Calculated properties

Q: What does DFT-PBE give for TmMn6Ge6 in P6/mmm?
A: The V/N is 14.5 Å³/atom.
Experiment gives it a volume of 14.72 Å³/atom (diffraction).

Q: What does DFT-PBE give for B3AlN2Sb2 in #156?
A: The formation energy is 0.24 eV/atom.

Task: estimate the DFT (LDA) result for Ti4GeSi7 in #5 ([010] axis strained by -3.6%, remaining dimensions unchanged).
Answer: electronic density of states near the Fermi level (within about 0.4 eV) 0.347 states/eV per atom

Task: estimate the DFT-PBE result for Ge2SSe in #31 (remark: doubtful: it includes the strain energy of another functional's geometry).
Answer: formation energy -0.23 eV/atom

Task: estimate the DFT-PBEsol result for Sc4ZnMgSe8 in #216 (-1% isotropic strain within the (001) plane).
Answer: CBM effective mass 0.25 m₀

Task: estimate the DFT (LDA) result for a nanosheet of ZrHfSe10 (-0.5% in-plane biaxial strain).
Answer: total energy per atom referenced to zero strain 0.607 meV/atom and mean normal membrane stress (tension positive) -0.471 N/m

Task: estimate the WC result for lithium niobate-type FeTiO3.
Answer: net spin moment 0.80 μB/atom

Task: estimate the RPBE result for 4H-SiC (initial structure: P63mc).
Answer: E − E(Imm2) -355.6 meV/atom

Q: What does PET-OMAD-S+D3(BJ) (machine-learned potential) give for Sn3TiS2Se6 in P-3m1?
A: The formation energy is -0.58 eV/atom.

Task: estimate the DFT-PBEsol result for In4As3N in P-43m.
Answer: volumetric mass density 5.918 g/cm³, mean distance to the closest neighbouring atom 2.386 Å, a-axis lattice constant 5.808 Å and average distance from the N site to its 4 nearest neighbors 2.248 Å

Task: estimate the PET-OMat-S (machine-learned potential) result for TiO2 in #154.
Answer: V/N 20.2 Å³/atom
Experimentally, TiO2 (P42/mnm) has a volume of 10.41 Å³/atom (diffraction).

Q: What does DFT-PBEsol give for Hf2N in #136 (+2.4% (110) biaxial strain, out-of-plane dimension fixed)?
A: The electronic density of states near the Fermi level (within about 0.2 eV) is 0.438 states/eV per atom, the total energy per atom referenced to zero strain is 26.01 meV/atom and the mean in-plane stress (negative in compression) is 11.04 GPa.